Computed values

At the MACE-MPA-0 (machine-learned potential) level, NaCoCl3 (sodium cobalt chloride) (Cmcm, no. 63) shows a cell volume per atom of 20.7 Å3/atom.
According to PET-OMat-S (machine-learned potential), intermetallic WRu3 (P6_3/mmc, no. 194) has a cell volume per atom of 14.3 Å3/atom.
At the GGA-PBE level, ordered K0.5Li0.5Te (P6_3/mmc, no. 194) (under an applied pressure of 1.5 GPa) shows a cell volume per atom of 33.0 Å3/atom.
At the GGA-PBEsol level, B2 TiPt (under an applied pressure of 9 GPa) shows a cell volume per atom of 14.9 Å3/atom. As measured, TiPt (Pm-3m) at ambient pressure has a volume of 16.26 Å³/atom (diffraction).